Relaxed structures from a DFT study of Nb on Y's site in Y3Al5O12 (Ia-3d)

They can include metastable forms and reference structures, such as a clean host or a free molecule. Learned potentials proposed many of the starting structures, and made any amorphous part.

A periodic cell (Al20NbO48Y11, charge +2), relaxed in r2SCAN:
80
Lattice="6.0052 6.0052 -6.0052 6.0052 6.0052 6.0052 6.0052 -6.0052 -6.0052" pbc="T T T"
O 11.823 0.491 -10.151
Al 10.53 0 -9.012
Al 9.022 2.999 -9
O 13.193 2.228 -8.643
O 9.41 1.209 -8.403
Al 12.001 2.966 -7.506
O 8.414 3.387 -7.209
O 7.779 -0.369 -6.607
O 6.61 -4.232 -6.358
O 11.417 1.768 -6.361
O 12.606 4.203 -6.393
Al 8.999 -1.5 -5.998
Al 12.017 0.013 -5.994
Y 9 1.502 -6.008
Al 9.021 4.5 -5.971
Y 15.005 4.504 -6.008
Al 11.999 5.994 -6.005
O 6.602 1.803 -5.621
O 10.235 -0.372 -5.427
O 13.784 6.373 -5.41
O 7.831 5.637 -5.229
O 8.407 -2.654 -4.78
O 14.42 2.614 -4.809
O 9.605 3.353 -4.775
Y 6.017 -2.96 -4.519
Al 5.996 3.043 -4.51
Y 12.021 3.001 -4.509
O 6.367 -0.618 -4.229
O 12.411 0.589 -4.235
O 11.611 5.398 -4.215
O 8.61 1.228 -3.596
O 15.417 4.795 -3.614
O 9.198 7.144 -3.493
O 4.818 2.405 -3.365
O 7.183 3.795 -3.37
O 13.241 8.409 -3.373
Al 8.994 -2.989 -2.988
Y 4.507 -0.003 -3.005
Al 7.487 0 -3.005
Y 10.51 -0.002 -3.005
Al 3.018 3.005 -3.016
Al 9.004 2.986 -3.02
Nb 7.508 5.997 -3.001
Al 10.491 6.004 -3.006
Y 13.514 6.005 -3.007
O 4.815 -2.406 -2.645
O 10.787 2.42 -2.635
O 13.242 3.601 -2.638
O 9.206 4.858 -2.516
O 8.611 -1.226 -2.414
O 2.645 1.222 -2.39
O 5.811 5.514 -1.862
O 6.366 0.617 -1.781
O 11.61 6.612 -1.795
Y 6.015 2.955 -1.488
Al 12.022 2.991 -1.508
Y 12.02 9.008 -1.505
O 8.406 2.651 -1.233
O 3.638 3.402 -1.221
O 9.606 8.656 -1.236
O 7.834 6.368 -0.796
O 4.195 -0.36 -0.601
O 10.237 0.371 -0.582
O 11.378 4.219 -0.403
Y 2.993 1.515 -0.048
Al 9 1.497 -0.014
Y 9 4.486 0.044
Al 11.999 6.014 -0.005
Al 9.02 7.508 -0.044
O 6.609 4.231 0.347
O 11.416 10.241 0.348
O 5.371 1.785 0.398
O 10.198 6.363 0.594
O 9.644 2.6 1.214
Al 6.015 3.013 1.503
O 8.65 4.78 2.382
O 4.778 3.582 2.629
Al 7.529 6.004 2.998
O 6.405 5.414 4.226
Al 6.018 5.989 5.987

A periodic cell (Al20NbO48Y11, atomic moments summing to 1.6 μB), relaxed in r2SCAN:
80
Lattice="6.0052 6.0052 -6.0052 6.0052 6.0052 6.0052 6.0052 -6.0052 -6.0052" pbc="T T T"
O 11.686 0.635 -10.189
Al 10.535 -0.001 -9.011
O 13.254 2.339 -8.625
O 9.391 1.209 -8.404
Al 12.025 2.972 -7.51
O 8.411 3.376 -7.212
O 7.788 -0.365 -6.612
O 6.615 -4.222 -6.383
O 11.399 1.774 -6.377
O 12.61 4.206 -6.381
Al 9.003 -1.502 -6.013
Y 9.009 1.503 -6.005
Al 8.996 4.504 -5.978
Y 15.013 4.502 -6.011
Al 6.008 6.006 -5.99
O 6.605 1.798 -5.635
O 10.228 -0.376 -5.42
O 13.793 6.368 -5.404
O 7.767 5.619 -5.345
O 8.401 -2.628 -4.789
O 14.416 2.628 -4.804
O 9.622 3.371 -4.78
Y 6.027 -3.018 -4.501
Al 6.02 3.032 -4.506
Y 12.012 2.999 -4.51
O 6.372 -0.596 -4.225
O 12.385 0.597 -4.226
O 11.631 5.398 -4.215
O 8.637 1.22 -3.605
O 15.396 4.794 -3.612
O 9.334 7.183 -3.641
O 4.812 2.409 -3.375
O 7.248 3.666 -3.391
O 13.233 8.403 -3.369
Al 3.016 -3.004 -3.002
Y 4.507 -0.001 -3.005
Al 7.504 -0.001 -3.006
Y 10.51 -0.001 -3.006
Al 3.016 3.002 -3.009
Al 9.008 3.019 -3.004
Nb 7.508 6.004 -3.005
Al 10.487 6.005 -3.006
Y 13.514 6.005 -3.006
Al 9.007 8.99 -3.007
O 4.812 -2.411 -2.636
O 10.793 2.414 -2.632
O 13.233 3.606 -2.642
O 8.637 -1.221 -2.407
O 2.639 1.217 -2.41
O 9.335 4.826 -2.37
O 6.372 0.595 -1.787
O 5.681 5.368 -1.827
O 11.631 6.611 -1.796
Y 6.027 3.016 -1.508
Al 12.019 3.006 -1.505
Y 12.013 9.01 -1.503
O 8.401 2.626 -1.223
O 3.607 3.371 -1.217
O 9.622 8.638 -1.231
O 7.767 6.389 -0.668
O 4.198 -0.369 -0.595
O 10.229 0.374 -0.591
O 11.409 4.215 -0.373
Al 5.995 -0.004 -0.003
Y 2.984 1.497 0.012
Al 9.003 1.501 0.002
Y 8.988 4.505 -0.018
Al 6.008 6.003 -0.021
Al 12 6.007 -0.003
Al 8.996 7.505 -0.034
O 5.403 1.788 0.367
O 6.615 4.221 0.373
O 11.399 10.234 0.365
O 10.203 6.372 0.59
O 9.613 2.632 1.211
Al 6.014 2.997 1.499
O 8.645 4.786 2.404
O 4.787 3.59 2.625
Al 7.511 6.004 2.999
O 6.38 5.406 4.22

A periodic cell (Al20NbO48Y11, charge -2), relaxed in r2SCAN with forces of up to 0.14 eV/Å left:
80
Lattice="6.0052 6.0052 -6.0052 6.0052 6.0052 6.0052 6.0052 -6.0052 -6.0052" pbc="T T T"
O 11.628 0.665 -10.227
Al 10.54 0.013 -9.02
O 13.264 2.427 -8.611
O 9.386 1.226 -8.427
Al 12.025 2.991 -7.509
O 8.428 3.37 -7.224
O 7.802 -0.362 -6.615
O 6.632 -4.225 -6.396
O 11.383 1.796 -6.377
O 12.612 4.219 -6.377
Al 9.014 -1.5 -6.012
Al 12.001 0.017 -6.012
Y 9.019 1.5 -6.012
Al 9.008 4.501 -5.995
Y 15.03 4.511 -6.016
Al 6.021 6.005 -5.977
O 6.599 1.792 -5.651
O 10.227 -0.376 -5.396
O 7.765 5.591 -5.404
O 13.812 6.379 -5.41
O 8.405 -2.612 -4.786
O 14.437 2.647 -4.792
O 9.649 3.37 -4.8
Y 6.037 -3.053 -4.493
Al 6.024 3.023 -4.518
Y 12.022 3.007 -4.505
O 6.379 -0.581 -4.227
O 12.394 0.617 -4.217
O 11.649 5.422 -4.229
O 9.389 7.21 -3.658
O 8.655 1.207 -3.623
O 15.399 4.8 -3.607
O 4.818 2.422 -3.377
O 7.293 3.572 -3.441
O 13.231 8.412 -3.381
Y 4.508 0.012 -3.015
Al 7.517 0.001 -3.011
Y 10.523 -0.005 -3.001
Al 3.028 3.011 -2.995
Al 9.036 3.003 -3.021
Al 10.496 6.015 -3.018
Y 13.52 6.012 -3.01
Al 9.008 8.982 -3.002
Nb 7.505 5.89 -2.907
O 4.81 -2.401 -2.639
O 10.811 2.398 -2.63
O 13.237 3.612 -2.638
O 8.648 -1.21 -2.4
O 2.646 1.225 -2.42
O 9.443 4.767 -2.385
O 6.383 0.581 -1.797
O 5.569 5.381 -1.755
O 11.642 6.604 -1.798
Al 12.026 3.007 -1.504
Y 6.089 3.121 -1.533
Y 12.016 9.018 -1.51
O 8.421 2.588 -1.244
O 3.585 3.363 -1.208
O 9.632 8.639 -1.224
O 4.212 -0.366 -0.601
O 10.244 0.382 -0.596
O 7.736 6.455 -0.598
O 11.444 4.209 -0.364
Y 8.936 4.536 -0.12
Al 6.01 0.018 -0.014
Al 9.026 1.508 0.003
Al 12.003 5.998 -0.01
Al 9.005 7.521 -0.016
Y 2.985 1.485 0.053
O 5.434 1.806 0.341
O 6.616 4.246 0.412
O 11.394 10.233 0.366
O 10.211 6.377 0.579
O 9.596 2.664 1.195
Al 6.007 3.001 1.495
O 8.649 4.798 2.417
O 4.786 3.592 2.621
Al 9.021 3.018 2.982
Al 7.518 6.012 2.999
O 6.393 5.406 4.216

A periodic cell (Al20NbO48Y11, charge -1, atomic moments summing to 0.9 μB), relaxed in r2SCAN with forces of up to 0.14 eV/Å left:
80
Lattice="6.0052 6.0052 -6.0052 6.0052 6.0052 6.0052 6.0052 -6.0052 -6.0052" pbc="T T T"
O 11.62 0.624 -10.221
Al 10.518 -0.001 -9.011
O 13.26 2.39 -8.592
O 9.374 1.213 -8.411
Al 12.017 2.989 -7.5
O 8.412 3.361 -7.221
O 7.799 -0.368 -6.612
O 6.615 -4.239 -6.398
O 11.386 1.789 -6.37
O 12.61 4.214 -6.367
Al 9.009 -1.507 -6.007
Al 12.012 0.01 -6.025
Y 9.007 1.496 -6.01
Al 9.004 4.494 -5.996
Y 15.015 4.504 -6.006
Al 6.006 5.994 -5.991
O 6.605 1.789 -5.648
O 10.226 -0.372 -5.409
O 7.761 5.585 -5.395
O 13.804 6.37 -5.404
O 8.402 -2.614 -4.773
O 14.416 2.643 -4.795
O 9.635 3.364 -4.795
Y 6.046 -3.072 -4.493
Al 6.011 3.014 -4.516
Y 12.014 3.004 -4.5
O 6.374 -0.59 -4.221
O 12.378 0.609 -4.216
O 11.646 5.405 -4.22
O 8.644 1.211 -3.617
O 15.378 4.791 -3.606
O 9.401 7.214 -3.632
O 4.805 2.412 -3.374
O 7.255 3.614 -3.425
O 13.222 8.403 -3.373
Y 4.502 0 -3.008
Al 7.506 0 -3.006
Y 10.509 0 -3.007
Al 3.012 2.998 -2.992
Al 9.01 3.019 -3.016
Nb 7.509 6.004 -3.004
Al 10.503 6.004 -3.005
Y 13.511 6.003 -3.004
Al 9.011 8.99 -2.996
O 4.806 -2.414 -2.637
O 10.796 2.402 -2.634
O 13.222 3.606 -2.638
O 8.644 -1.212 -2.394
O 2.637 1.216 -2.415
O 9.4 4.794 -2.379
O 6.374 0.587 -1.79
O 5.615 5.38 -1.795
O 11.647 6.605 -1.791
Al 12.012 3.001 -1.498
Y 6.045 3.072 -1.523
Y 12.013 9.004 -1.505
O 8.402 2.613 -1.238
O 3.589 3.361 -1.208
O 9.635 8.644 -1.218
O 4.206 -0.37 -0.594
O 10.225 0.369 -0.603
O 7.761 6.426 -0.616
O 11.426 4.207 -0.362
Y 8.973 4.525 -0.072
Al 5.999 0.012 -0.007
Al 9.009 1.505 -0.004
Al 12.004 5.991 0.001
Al 9.005 7.516 -0.015
Y 2.965 1.484 0.066
O 5.422 1.797 0.355
O 6.615 4.236 0.385
O 11.387 10.221 0.36
O 10.212 6.375 0.588
O 9.594 2.643 1.201
Al 6.007 3.002 1.492
O 8.641 4.787 2.41
O 4.792 3.602 2.63
Al 9.017 3.005 2.986
Al 7.511 6.005 3
O 6.373 5.394 4.21

A periodic cell (Al20NbO48Y11, charge +1, atomic moments summing to 0.8 μB), relaxed in r2SCAN:
80
Lattice="6.0052 6.0052 -6.0052 6.0052 6.0052 6.0052 6.0052 -6.0052 -6.0052" pbc="T T T"
O 11.758 0.525 -10.17
Al 10.524 -0.001 -9.011
Al 15.002 3 -8.996
O 13.209 2.276 -8.625
O 9.396 1.212 -8.409
Al 12.007 2.974 -7.503
O 8.412 3.381 -7.216
O 7.785 -0.373 -6.606
O 6.612 -4.232 -6.366
O 11.407 1.776 -6.362
O 12.609 4.209 -6.387
Al 9.003 -1.504 -5.999
Y 9.005 1.499 -6.01
Al 9.015 4.496 -5.98
Y 15.01 4.505 -6.006
Al 6.019 5.99 -6.006
O 6.604 1.795 -5.629
O 10.235 -0.375 -5.423
O 13.791 6.376 -5.41
O 7.813 5.619 -5.282
O 8.404 -2.646 -4.779
O 14.417 2.622 -4.801
O 9.615 3.356 -4.782
Y 6.022 -3 -4.507
Al 6.002 3.031 -4.513
Y 12.017 3.004 -4.506
O 6.369 -0.616 -4.225
O 12.402 0.594 -4.231
O 11.625 5.403 -4.218
O 8.619 1.224 -3.601
O 15.402 4.792 -3.608
O 9.262 7.164 -3.53
O 4.811 2.406 -3.37
O 7.202 3.733 -3.391
O 13.236 8.409 -3.377
Al 3.014 -3.003 -3.004
Y 4.507 -0.001 -3.005
Al 7.493 0 -3.006
Y 10.51 -0.001 -3.006
Al 3.014 3.002 -3.007
Al 8.998 3.004 -3.02
Nb 7.507 6.004 -3.005
Al 10.498 6.004 -3.005
Y 13.514 6.004 -3.006
O 4.81 -2.408 -2.641
O 10.786 2.417 -2.633
O 13.236 3.6 -2.634
O 9.264 4.843 -2.479
O 8.62 -1.224 -2.41
O 2.643 1.218 -2.391
O 6.369 0.614 -1.786
O 5.752 5.478 -1.845
O 11.625 6.606 -1.793
Y 6.021 2.997 -1.502
Al 12.018 2.993 -1.503
Y 12.016 9.005 -1.507
O 8.403 2.644 -1.232
O 3.628 3.389 -1.216
O 9.614 8.653 -1.228
O 7.814 6.389 -0.733
O 4.2 -0.365 -0.599
O 10.235 0.373 -0.587
O 11.388 4.215 -0.39
Al 5.997 -0.002 -0.003
Y 2.99 1.502 -0.007
Al 9.003 1.502 -0.012
Y 8.994 4.5 0.001
Al 6.018 6.019 -0.005
Al 12.002 6.006 -0.002
Al 9.014 7.512 -0.032
O 11.407 10.233 0.35
O 5.382 1.789 0.384
O 6.612 4.23 0.355
O 10.205 6.368 0.593
O 9.634 2.615 1.21
Al 6.013 3.01 1.497
O 8.648 4.785 2.385
O 4.781 3.586 2.627
Al 7.523 6.004 2.999
O 6.396 5.41 4.223

A periodic cell (Al20NbO48Y11, charge -1, atomic moments summing to 0.9 μB), relaxed in r2SCAN with forces of up to 0.18 eV/Å left:
80
Lattice="6.0052 6.0052 -6.0052 6.0052 6.0052 6.0052 6.0052 -6.0052 -6.0052" pbc="T T T"
O 11.6 0.591 -10.228
Al 10.513 -0.035 -8.998
O 13.263 2.363 -8.575
O 9.373 1.189 -8.407
Al 12.008 2.974 -7.496
O 8.407 3.342 -7.222
O 7.794 -0.388 -6.61
O 6.592 -4.268 -6.417
O 11.384 1.77 -6.369
O 12.596 4.199 -6.365
Al 9.012 -1.52 -6.008
Al 5.996 -0.034 -5.994
Y 9.002 1.478 -6.008
Al 8.998 4.472 -5.996
Y 15 4.487 -5.997
Al 11.987 6 -6.003
O 6.597 1.771 -5.647
O 10.226 -0.385 -5.409
O 7.744 5.55 -5.383
O 13.79 6.351 -5.4
O 8.408 -2.605 -4.759
O 14.405 2.622 -4.794
O 9.62 3.343 -4.793
Y 6.076 -3.122 -4.488
Al 5.998 2.99 -4.51
Y 12.006 2.985 -4.501
O 6.368 -0.604 -4.215
O 12.367 0.587 -4.216
O 11.635 5.382 -4.211
O 8.639 1.189 -3.612
O 15.369 4.764 -3.599
O 9.414 7.213 -3.61
O 4.786 2.384 -3.373
O 7.229 3.571 -3.406
O 13.217 8.377 -3.367
Nb 7.508 6.104 -3.112
Y 4.492 -0.027 -2.995
Al 7.499 -0.019 -3
Y 10.504 -0.017 -3.008
Al 2.996 2.969 -2.985
Al 8.983 3.009 -3.015
Al 10.496 5.975 -2.99
Y 13.507 5.981 -3.001
Al 9.017 8.991 -2.988
Al 15.022 8.985 -3.018
O 4.803 -2.438 -2.637
O 10.779 2.393 -2.637
O 13.212 3.584 -2.634
O 8.637 -1.23 -2.385
O 2.623 1.192 -2.416
O 9.353 4.795 -2.386
O 6.365 0.576 -1.785
O 5.631 5.36 -1.801
O 11.642 6.576 -1.782
Y 6.01 3.035 -1.518
Al 11.995 2.984 -1.5
Y 12.007 8.982 -1.505
O 8.394 2.608 -1.227
O 3.581 3.334 -1.199
O 9.631 8.629 -1.209
O 4.192 -0.387 -0.587
O 10.212 0.349 -0.605
O 7.766 6.392 -0.611
O 11.413 4.187 -0.358
Al 8.995 1.485 -0.003
Y 8.985 4.506 -0.043
Al 6.011 5.992 -0.032
Al 8.996 7.493 -0.011
Al 11.992 11.974 -0.002
Y 2.921 1.461 0.103
O 5.417 1.778 0.365
O 6.615 4.21 0.378
O 11.374 10.198 0.361
O 10.208 6.356 0.598
O 9.584 2.618 1.204
Al 6.007 2.986 1.497
O 8.634 4.764 2.409
O 4.791 3.594 2.631
Al 7.501 5.982 2.999
O 6.366 5.367 4.212

A periodic cell (Al40NbO96Y23, charge +2), relaxed in r2SCAN with forces of up to 0.11 eV/Å left:
160
Lattice="0 0 -12.0104 0 12.0104 0 12.0104 0 0" pbc="T T T"
Al 9 1.499 -11.998
Al 3 4.502 -11.99
Y 9.012 4.504 -12.009
Al 6.005 6.001 -12.009
Al 3.009 10.504 -11.976
O 11.42 10.239 -11.658
O 5.36 1.772 -11.613
O 6.608 4.208 -11.636
O 0.612 7.809 -11.616
O 7.778 0.367 -11.397
O 4.212 5.635 -11.382
O 10.231 6.374 -11.405
O 1.825 11.642 -11.225
O 9.652 2.606 -10.78
O 2.396 3.346 -10.774
O 8.418 8.645 -10.795
O 3.591 9.36 -10.78
Y 0.013 3.045 -10.524
Al 6.012 2.99 -10.507
Y 6.016 8.995 -10.512
Al 12.003 9.044 -10.514
O 0.365 5.385 -10.223
O 6.366 6.617 -10.213
O 5.597 11.407 -10.215
O 11.826 0.493 -10.143
O 8.645 4.784 -9.609
O 2.595 7.245 -9.591
O 9.416 10.803 -9.611
O 3.186 1.135 -9.501
O 7.234 2.388 -9.375
O 4.771 3.551 -9.379
O 10.828 8.41 -9.367
O 1.175 9.802 -9.374
Al 4.481 0 -9.008
Y 7.506 -0.001 -9.009
Al 10.531 0 -9.008
Al 2.991 3.014 -8.99
Al 9.021 3.002 -9.004
Al 1.483 6.006 -9.007
Y 4.494 6.005 -9.008
Al 7.51 6.005 -9.008
Y 10.5 6.005 -9.007
Al 2.996 8.996 -9.024
Al 9.022 9.009 -9.011
Nb 1.501 12.006 -9.006
O 1.177 2.219 -8.64
O 10.827 3.602 -8.648
O 4.773 8.459 -8.636
O 7.235 9.621 -8.641
O 3.191 10.871 -8.515
O 9.415 1.207 -8.405
O 2.595 4.767 -8.423
O 8.646 7.226 -8.406
O 11.822 11.516 -7.869
O 5.596 0.602 -7.801
O 6.365 5.393 -7.803
O 0.364 6.626 -7.791
Y 6.015 3.015 -7.504
Al 12.003 2.968 -7.501
Y 0.012 8.966 -7.491
Al 6.013 9.02 -7.509
O 3.592 2.65 -7.236
O 8.418 3.365 -7.22
O 2.397 8.664 -7.242
O 9.652 9.404 -7.235
O 1.827 0.366 -6.799
O 10.231 5.637 -6.61
O 4.212 6.375 -6.634
O 7.778 11.643 -6.62
O 11.421 1.772 -6.358
O 0.611 4.202 -6.398
O 6.609 7.801 -6.38
O 5.361 10.237 -6.401
Al 0.006 0.017 -5.994
Al 5.99 0.003 -6.006
Al 3.009 1.506 -6.042
Y 8.997 1.504 -5.993
Y 3.003 4.505 -5.992
Al 9.014 4.506 -6.003
Al 0.001 5.998 -6.004
Al 6.005 6.008 -6.007
Al 3 7.507 -6.025
Y 9.011 7.505 -6.006
Y 2.99 10.494 -5.962
Al 9 10.511 -6.017
O 0.606 10.245 -5.661
O 6.594 1.787 -5.643
O 5.395 4.221 -5.637
O 11.416 7.803 -5.634
O 10.24 11.639 -5.456
O 4.184 0.359 -5.407
O 7.794 5.639 -5.408
O 1.787 6.376 -5.415
O 2.39 2.608 -4.807
O 9.618 3.37 -4.787
O 3.597 8.636 -4.801
O 8.404 9.382 -4.799
Al 5.998 3.005 -4.502
Y 12.009 3.016 -4.502
Al 0.002 9.028 -4.505
Y 6.002 9.008 -4.503
O 0.408 0.584 -4.242
O 11.647 5.396 -4.219
O 5.631 6.613 -4.221
O 6.366 11.409 -4.223
O 8.647 1.204 -3.614
O 3.365 4.787 -3.612
O 9.383 7.224 -3.611
O 2.638 10.794 -3.623
O 4.781 2.397 -3.371
O 7.219 3.599 -3.368
O 1.215 8.417 -3.374
O 10.801 9.636 -3.372
Al 1.519 -0.001 -3.003
Y 4.512 0 -3.002
Al 7.503 0 -3.003
Y 10.519 0 -3.002
Al 3.001 3.002 -3.009
Al 9.008 3 -2.999
Y 1.501 6.004 -3.003
Al 4.501 6.004 -3.003
Y 7.507 6.005 -3.003
Al 10.511 6.005 -3.002
Al 3.001 9.006 -2.996
Al 9.008 9.009 -3.006
O 10.801 2.374 -2.632
O 1.215 3.592 -2.632
O 7.219 8.41 -2.637
O 4.782 9.613 -2.634
O 2.637 1.216 -2.382
O 9.382 4.786 -2.394
O 3.365 7.222 -2.394
O 8.647 10.806 -2.39
O 6.367 0.602 -1.782
O 5.631 5.396 -1.784
O 11.648 6.614 -1.784
O 0.407 11.426 -1.765
Al 0.002 2.983 -1.499
Y 6.001 3.001 -1.502
Y -0.001 8.994 -1.503
Al 5.999 9.005 -1.503
O 8.404 2.628 -1.206
O 3.597 3.374 -1.205
O 9.618 8.639 -1.218
O 2.391 9.4 -1.2
O 1.787 5.634 -0.59
O 7.794 6.37 -0.597
O 4.186 11.651 -0.599
O 10.241 0.372 -0.548
O 11.415 4.207 -0.371
O 5.395 7.789 -0.368
O 6.595 10.223 -0.363
O 0.605 1.766 -0.343
Y 2.989 1.516 -0.042
Al 0.001 6.012 0
Y 3.003 7.504 -0.013
Al 9.014 7.504 -0.002
Y 8.998 10.506 -0.013
Al 0.01 11.993 -0.012
Al 5.991 12.007 0.001

A periodic cell (Al40NbO96Y23, atomic moments summing to 1.6 μB), relaxed in r2SCAN:
160
Lattice="0 0 -12.0104 0 12.0104 0 12.0104 0 0" pbc="T T T"
Al 0.001 -0.001 -11.994
Y 2.98 1.496 -11.99
Al 9 1.501 -12.004
Al 3.004 4.503 -12.005
Y 9.014 4.502 -12.007
Al 0.004 6.005 -12.007
Al 6.008 6.004 -12.009
Al 2.988 10.511 -11.987
Y 9.004 10.513 -12.009
Al 5.991 12.008 -12.005
O 5.396 1.785 -11.636
O 6.612 4.216 -11.639
O 0.608 7.802 -11.636
O 11.398 10.231 -11.64
O 7.783 0.367 -11.404
O 4.219 5.637 -11.4
O 10.227 6.374 -11.405
O 1.763 11.628 -11.357
O 9.617 2.628 -10.793
O 2.395 3.373 -10.789
O 8.411 8.641 -10.795
O 3.614 9.378 -10.787
Y 0.023 2.983 -10.502
Al 6.013 2.997 -10.508
Al 0.014 9.032 -10.508
Y 6.009 9.009 -10.506
O 11.683 0.631 -10.188
O 0.374 5.402 -10.222
O 6.376 6.611 -10.219
O 5.625 11.401 -10.215
O 3.33 1.181 -9.639
O 8.65 4.788 -9.608
O 2.633 7.226 -9.61
O 9.388 10.803 -9.618
O 7.229 2.395 -9.376
O 4.788 3.587 -9.38
O 10.817 8.413 -9.374
O 1.239 9.662 -9.39
Nb 1.501 0 -9.008
Al 4.481 0 -9.008
Y 7.507 0 -9.008
Al 10.532 0 -9.008
Al 3.001 2.987 -9.006
Al 9.022 2.997 -9.005
Al 1.506 6.005 -9.008
Y 4.504 6.006 -9.007
Al 7.515 6.005 -9.008
Y 10.517 6.005 -9.007
Al 3.001 9.024 -9.009
Al 9.022 9.013 -9.01
O 1.239 2.349 -8.625
O 10.817 3.598 -8.641
O 4.788 8.424 -8.635
O 7.229 9.615 -8.641
O 9.387 1.208 -8.399
O 2.633 4.784 -8.405
O 8.649 7.223 -8.407
O 3.33 10.83 -8.377
O 5.625 0.609 -7.8
O 6.376 5.4 -7.797
O 0.374 6.609 -7.794
O 11.683 11.38 -7.827
Al 0.014 2.979 -7.508
Y 6.01 3.001 -7.51
Y 0.023 9.028 -7.511
Al 6.013 9.014 -7.507
O 3.615 2.632 -7.228
O 8.411 3.369 -7.22
O 2.396 8.637 -7.227
O 9.617 9.383 -7.223
O 1.763 0.382 -6.659
O 10.228 5.637 -6.61
O 4.219 6.374 -6.615
O 7.783 11.643 -6.613
O 11.398 1.779 -6.375
O 0.607 4.209 -6.379
O 6.612 7.795 -6.377
O 5.396 10.225 -6.38
Al 0.001 0.001 -6.021
Al 5.991 0.002 -6.01
Al 2.988 1.5 -6.029
Y 9.004 1.497 -6.007
Y 3.003 4.501 -6.007
Al 9.013 4.504 -6.006
Al 0.004 6.006 -6.008
Al 6.008 6.006 -6.007
Al 3.004 7.507 -6.009
Y 9.014 7.508 -6.009
Y 2.979 10.513 -6.025
Al 9 10.51 -6.011
O 6.602 1.787 -5.638
O 5.4 4.218 -5.638
O 11.41 7.798 -5.64
O 0.607 10.23 -5.634
O 4.195 0.366 -5.41
O 7.796 5.636 -5.402
O 1.791 6.372 -5.403
O 10.225 11.638 -5.421
O 2.395 2.628 -4.799
O 9.612 3.369 -4.789
O 3.603 8.643 -4.796
O 8.401 9.379 -4.792
Al 5.999 3.002 -4.504
Y 12.009 3.001 -4.508
Y 5.998 9.011 -4.506
Al 12.008 9.012 -4.504
O 0.369 0.603 -4.223
O 11.643 5.401 -4.219
O 5.635 6.609 -4.219
O 6.363 11.411 -4.22
O 8.636 1.211 -3.608
O 3.37 4.788 -3.607
O 9.378 7.221 -3.607
O 2.628 10.796 -3.605
O 4.785 2.397 -3.371
O 7.216 3.605 -3.371
O 1.21 8.405 -3.369
O 10.793 9.618 -3.37
Al 1.497 0 -3.002
Y 4.495 0 -3.002
Al 7.497 0 -3.002
Y 10.507 0 -3.002
Al 2.999 2.999 -3.002
Al 9.004 3.001 -3.002
Y 1.501 6.005 -3.003
Al 4.502 6.005 -3.003
Y 7.506 6.005 -3.003
Al 10.51 6.005 -3.002
Al 2.999 9.011 -3.003
Al 9.004 9.009 -3.003
O 10.793 2.393 -2.634
O 1.211 3.605 -2.636
O 7.216 8.405 -2.634
O 4.785 9.614 -2.634
O 2.628 1.214 -2.399
O 9.377 4.789 -2.398
O 3.369 7.222 -2.399
O 8.636 10.799 -2.396
O 6.363 0.601 -1.785
O 5.635 5.401 -1.786
O 11.643 6.608 -1.786
O 0.369 11.409 -1.781
Y 5.999 2.999 -1.499
Al 12.008 2.998 -1.5
Y -0.001 9.008 -1.498
Al 6 9.008 -1.502
O 8.401 2.631 -1.213
O 3.603 3.367 -1.209
O 9.613 8.641 -1.216
O 2.395 9.382 -1.206
O 10.225 0.373 -0.584
O 1.792 5.638 -0.603
O 7.796 6.374 -0.603
O 4.196 11.644 -0.595
O 0.607 1.781 -0.37
O 11.41 4.212 -0.364
O 5.4 7.792 -0.367
O 6.602 10.223 -0.367
Y 3.003 7.509 0.001
Al 9.013 7.506 0.001
